Experimentally, ZrSeS (alloy, P-3m1) has a band gap of 1.32 eV (optical absorption).
Task: estimate the r2SCANh result for ZrSeS (P3m1, no. 156).
Answer: calculated bandgap energy 1.51 eV

Experiment gives MgMoO4 (C2/m) a formation enthalpy of -329.9 kcal/mol (298 K).
Task: estimate the GGA-PBE result for wolframite-type MgMoO4 (P2/c).
Answer: ΔHf -2.28 eV/atom

When Ag8SiS6 (Pna21) is measured, a = 15.024, b = 7.428, c = 10.533 Å (diffraction, on the paper's own axes).
Q: What does PBE+D3 give for orthorhombic Ag8SiS6 (remark: it relaxed far from the starting structure)?
A: The cell length a is 14.919 angstrom, the unit-cell parameter b is 7.327 angstrom and the length of lattice vector c is 10.467 angstrom.

When BeI2 (phase not stated) is measured, the formation enthalpy is -192.5 kJ/mol (298.15 K).
Q: What does r2SCANh give for beta-BeI2?
A: The ΔHf is -0.70 eV/atom.

In experiments on VO (Fm-3m), the formation enthalpy is -431.8 kJ/mol (face-centred cubic, 298 K).
Task: estimate the revPBE+D3 result for rocksalt VO (Fm-3m, no. 225).
Answer: ΔHf -1.61 eV/atom

Q: What does LAK give for half-Heusler ErPdBi?
A: The volume per atom is 25.9 Å³ per atom.

In the lab, CaWO4 (I41/a) shows a bulk modulus of 77 GPa (scheelite, powder, high-pressure X-ray diffraction).
Task: estimate the PET-OMAD, Reuss's bound at 300 K, on a structure that the potential relaxed and DFT didn't result for CaWO4 (I41/a, no. 88).
Answer: bulk modulus 78 GPa

Task: estimate the rVV10 result for magnetite (Fe3O4) (remark: the same as without the splitting, since it is a metal in rVV10).
Answer: highest zone-center phonon frequency with LO-TO splitting 599 cm^-1

Experimentally, LaTe3 (Cmcm) has a Debye temperature of 180.4 K (single crystal, calorimetric, relaxation calorimetry).
Task: estimate the LAK result for LaTe3 (Cmcm).
Answer: vL 2.96 km/s, transverse speed of sound 1.60 km/s and TD 147 K

Experiment gives AgCl (Fm-3m) a band gap of 3.25 eV (4.2 K, optical absorption).
Task: estimate the optB86b-vdW result for rock-salt AgCl (Fm-3m).
Answer: calculated bandgap energy 0.86 eV

Experimentally, ZrO2 (phase not stated) has a formation enthalpy of -3.782 eV/atom (298 K).
Task: estimate the HSE result for ZrO2 (P42/nmc, no. 137).
Answer: ΔHf -3.57 eV/atom

Measurements on MgAl2O4 (Fd-3m) find a highest zone-centre phonon of 768 cm⁻¹ (cubic spinel, single crystal, confocal Raman).
Task: estimate the optB88-vdW result for normal spinel MgAl2O4 (remark: without LO-TO splitting).
Answer: highest phonon wavenumber at q = 0 (without LO–TO splitting) 746 cm^-1

Experimentally, KTaO3 (Pm-3m) has a volume of 12.69 Å³/atom (298 K, diffraction).
Task: estimate the r2SCAN+D4 result for KTaO3 (Pm-3m).
Answer: volume per atom 12.7 Å³ per atom

Task: estimate the G0W0 from r2SCAN+U result for FeI2 (P-3m1, no. 164) (r2SCAN+U+rVV10 relaxed structure).
Answer: calculated direct gap Eg^dir 2.66 eV

Task: estimate the vdW-DF3-opt2 result for UB4 (P4/mbm).
Answer: local spin moment on U 0.00 μ_B

Q: What does r²SCAN give for Eu3Sb4S9 (Pnma, no. 62)?
A: The crystal cohesive energy is 3.83 eV/atom.

Experimentally, FeGa3 (P42/mnm) has a Debye temperature of 382 K (single crystal, calorimetric, T^3 term of heat capacity below 3 K).
Task: estimate the revPBE+D3 result for FeGa3 (P42/mnm, no. 136).
Answer: vL 5.49 km/s, transverse speed of sound 3.23 km/s and TD 426 K

In experiments on Sb2Te3 (R-3m), the band gap is 0.3 eV (rhombohedral).
Task: estimate the GGA-PBE result for rhombohedral Sb2Te3 (R-3m, no. 166).
Answer: calculated bandgap energy 0.42 eV

Experiment gives SbSBr (Pnma) a = 8.26, b = 3.97, c = 9.79 Å (diffraction, on the paper's own axes).
Q: What does vdW-DF-cx give for SbSBr (Pnma, no. 62)?
A: The cell length a is 8.161 angstrom, the unit-cell parameter b is 3.924 angstrom and the length of lattice vector c is 9.746 angstrom.

As measured, ScNi (Pm-3m) has a = 3.171 Å (CsCl type).
Task: estimate the BLYP result for ScNi (Pm-3m).
Answer: cell length a 3.201 angstrom

Experimentally, CoCr2O4 (Fd-3m) has a volume of 10.34 Å³/atom (diffraction).
Q: What does vdW-DF-cx give for spinel CoCr2O4?
A: The volume per atom is 10.0 Å³ per atom.

Measurements on SiC (F-43m) find a volume of 10.35 Å³/atom (diffraction).
Q: What does RPBE give for 3C-SiC?
A: The volume per atom is 10.7 Å³ per atom.

When CeRhAs (Pnma) is measured, the bulk modulus is 70 GPa (250 K, synchrotron powder XRD in a diamond anvil cell to 2.5 GPa).
Q: What does SCAN give for CeRhAs (Pnma)?
A: The bulk modulus is 117 GPa.

In the lab, KBO2 (R-3c) shows a = 12.79, c = 7.33 Å.
Task: estimate the r2SCAN0 result for KBO2 (R-3c, no. 167).
Answer: cell length a 12.699 angstrom and length of lattice vector c 7.225 angstrom

When K3Mo10O30 (C2/m) is measured, the volume is 14.08 Å³/atom (diffraction).
Q: What does r2SCAN+rVV10 give for potassium blue bronze (K3Mo10O30)?
A: The volume per atom is 13.8 Å³ per atom.

When Fe4N (Pm-3m) is measured, the formation enthalpy is -2.6 kcal/mol (γ' face-centred cubic).
Q: What does BEEF-vdW give for gamma′-Fe4N (Pm-3m, no. 221)?
A: The ΔHf is -0.01 eV/atom.

Measurements on Dy2O3 (Ia-3) find a volume of 15.01 Å³/atom (diffraction).
Q: What does r2SCAN+D4 give for Dy2O3 (Ia-3)?
A: The volume per atom is 14.8 Å³ per atom.

Experimentally, Rh2VSn (I4/mmm) has a = 4.062, c = 7.291 Å (tetragonally distorted Heusler).
Task: estimate the PBE0 result for Rh2VSn (I4/mmm, no. 139).
Answer: cell length a 4.192 angstrom and length of lattice vector c 6.933 angstrom

In the lab, AgInS2 (I-42d) shows a band gap of 1.9 eV (chalcopyrite, 298 K, low-temperature form).
Q: What does r2SCAN0 give for chalcopyrite AgInS2?
A: The calculated direct gap Eg^dir is 2.48 eV.

Task: estimate the HSE result for La4Cu6MnS10 (P-1) (on the r2SCAN structure).
Answer: calculated bandgap energy 2.50 eV

When BaCrO4 (Pnma) is measured, a = 9.103, b = 5.526, c = 7.337 Å (diffraction, on the paper's own axes).
Task: estimate the rVV10 result for BaCrO4 (Pnma).
Answer: cell length a 9.134 angstrom, unit-cell parameter b 5.557 angstrom and length of lattice vector c 7.349 angstrom

As measured, TiCl2 (P-3m1) has a formation enthalpy of -504.6 kJ/mol (298 K).
Task: estimate the vdW-DF2 result for CdI2-type TiCl2 (P-3m1, no. 164) (remark: it relaxed far from the starting structure).
Answer: ΔHf -1.72 eV/atom